Calculations on Ga2Al4N3As3 in P3m1 with DFT (PBEsol) (remark: without LO-TO splitting) yield a top zone-centre optical mode of 689 1/cm.

With DFT (PBEsol), we obtain for lanthanum nickel germanide (La<sub>2</sub>Ni<sub>3</sub>Ge) in R-3m, #166 (remark: without LO-TO splitting) a top zone-centre optical mode of 210 1/cm.

Calculations on K<sub>2</sub>NaH<sub>2</sub>F in Cm, #8 ((001) in-plane biaxial strain of -2.4%) with DFT (PBEsol) (remark: without LO-TO splitting) yield a top zone-centre optical mode of 902 1/cm.

With r2SCAN+D3(BJ), we obtain for TiTeSe<sub>2</sub>S<sub>2</sub> in P-1, #2 ((100) in-plane biaxial strain of +1.2%) (remark: without LO-TO splitting) a top zone-centre optical mode of 318 1/cm.

Calculations on Be<sub>2</sub>SnSiAs<sub>4</sub> in I-4, #82 with DFT (PBEsol) (remark: without LO-TO splitting) yield a top zone-centre optical mode of 563 1/cm.

Calculations on zinc metagermanate (ZnGeO<sub>3</sub>) in Amm2, #38 with DFT (PBEsol) (remark: without LO-TO splitting) yield a top zone-centre optical mode of 820 1/cm.

Calculations on Ba<sub>2</sub>GaO<sub>3</sub>Cl in P4/nmm, #129 (constrained to the Ba<sub>2</sub>InO<sub>3</sub>Cl lattice) with r2SCAN meta-GGA (remark: without LO-TO splitting) yield a top zone-centre optical mode of 635 1/cm.

Calculations on V<sub>4</sub>Rh<sub>4</sub>Ga<sub>2</sub>BiSb in I-4, #82 with r2SCAN meta-GGA (remark: without LO-TO splitting) yield a top zone-centre optical mode of 276 1/cm.

Calculations on Ni<sub>4</sub>SiAs<sub>3</sub> in P-6m2, #187 with PET-OMat-S (machine-learned potential) (remark: without LO-TO splitting) yield a top zone-centre optical mode of 306 1/cm.

Calculations on indium niobate (InNbO<sub>4</sub>) in P2/c, #13 ([100]–[010] shear strain: +4.5%) with r2SCAN meta-GGA (remark: without LO-TO splitting) yield a top zone-centre optical mode of 811 1/cm. In experiments on unstrained InNbO4 (P2/c), the highest zone-centre phonon is 817 cm⁻¹ (powder, Raman spectroscopy).

Calculations on AgBrCl in P2<sub>1</sub>/m, #11 (-1% axial strain in the [010] direction) with rVV10 (remark: without LO-TO splitting) yield a top zone-centre optical mode of 227 1/cm.

Calculations on Rh2Fe3 in I4/mmm with PET-OMat-S (machine-learned potential) (remark: without LO-TO splitting) yield a top zone-centre optical mode of 261 1/cm.

With MACE-MPA-0+D3(BJ) (machine-learned potential), we obtain for trigonal selenium in P3<sub>1</sub>21, #152 (+1.5% axial strain in the [1-100] direction) (remark: without LO-TO splitting) a top zone-centre optical mode of 207 1/cm. Measurements on unstrained Se (trigonal, P3121) find a highest zone-centre phonon of 29.5 meV, or 238 cm⁻¹ (A1 mode, Raman).

Calculations on fluorite-type SrCl2 in Fm-3m (-1.6% uniaxial strain along [110]) with MACE-MPA-0+D3(BJ) (machine-learned potential) (remark: without LO-TO splitting) yield a top zone-centre optical mode of 185 1/cm.

Calculations on zirconium vanadium nitride (ZrVN<sub>2</sub>) in Pmma, #51 with SevenNet-0 (machine-learned potential) (remark: without LO-TO splitting) yield a top zone-centre optical mode of 695 1/cm.

With r2SCAN meta-GGA, we obtain for Ba<sub>4</sub>SiGeS<sub>4</sub>Se<sub>4</sub> in Pm, #6 (+1.5% axial strain in the [010] direction) (remark: without LO-TO splitting) a top zone-centre optical mode of 515 1/cm.

With DFT (PBEsol), we obtain for lead tin sulfide (PbSnS<sub>3</sub>) in C2/m, #12 (constrained to the BaSnS<sub>3</sub> lattice) (remark: without LO-TO splitting) a top zone-centre optical mode of 342 1/cm.

Calculations on strontium nickel chloride (SrNiCl<sub>6</sub>) in R-3m, #166 with DFT-LDA (remark: without LO-TO splitting) yield a top zone-centre optical mode of 347 1/cm.

With DFT (PBEsol), we obtain for intermetallic TiRh<sub>2</sub> in Cmmm, #65 (remark: without LO-TO splitting) a top zone-centre optical mode of 282 1/cm.

With HSE06 hybrid DFT, we obtain for SbGa<sub>3</sub>Se<sub>4</sub>Te<sub>2</sub> in Cm, #8 (remark: without LO-TO splitting) a top zone-centre optical mode of 270 1/cm.

Calculations on sodium iron sulfide (NaFeS<sub>3</sub>) in R-3, #148 ((0001) in-plane biaxial strain of -1%) with r2SCAN meta-GGA (remark: without LO-TO splitting) yield a top zone-centre optical mode of 434 1/cm.

With vdW-DF-C09, we obtain for In7Pb2 in P-31m (remark: without LO-TO splitting) a top zone-centre optical mode of 107 1/cm.

With PET-MAD-S 1.6 (machine-learned potential), we obtain for Ga<sub>4</sub>N<sub>3</sub>Sb in P3m1, #156 (remark: without LO-TO splitting) a top zone-centre optical mode of 693 1/cm.

Calculations on gallium aluminum phosphide (GaAlP<sub>2</sub>) in Pmc2<sub>1</sub>, #26 with DFT (PBEsol) (remark: without LO-TO splitting) yield a top zone-centre optical mode of 434 1/cm.

Calculations on sodium lithium gold iodide (NaLi<sub>2</sub>AuI<sub>4</sub>) in I-42m, #121 with r2SCAN meta-GGA (remark: without LO-TO splitting) yield a top zone-centre optical mode of 279 1/cm.

Calculations on CuAl in Pnma (on the lattice of AuAl) with PET-OMat-S (machine-learned potential) (remark: without LO-TO splitting) yield a top zone-centre optical mode of 245 1/cm.

With DFT (PBEsol), we obtain for intermetallic MoIr<sub>4</sub>Al<sub>5</sub> in P4/mmm, #123 (remark: without LO-TO splitting) a top zone-centre optical mode of 446 1/cm.

Calculations on Ga<sub>3</sub>AsN<sub>2</sub> in Cmc2<sub>1</sub>, #36 with r2SCAN meta-GGA (remark: without LO-TO splitting) yield a top zone-centre optical mode of 606 1/cm.

With DFT (PBEsol), we obtain for BaSrHf3O8 in Cm (remark: without LO-TO splitting) a top zone-centre optical mode of 650 1/cm.

With PET-OMat-S (machine-learned potential), we obtain for AlB<sub>3</sub>N<sub>3</sub>P in R3m, #160 (remark: without LO-TO splitting) a top zone-centre optical mode of 1135 1/cm.

With r2SCAN meta-GGA, we obtain for GaIn4N5 in I-4m2 (remark: without LO-TO splitting) a top zone-centre optical mode of 620 1/cm.

With HISS, we obtain for L12 Ni<sub>3</sub>Co (remark: without LO-TO splitting) a top zone-centre optical mode of 315 1/cm.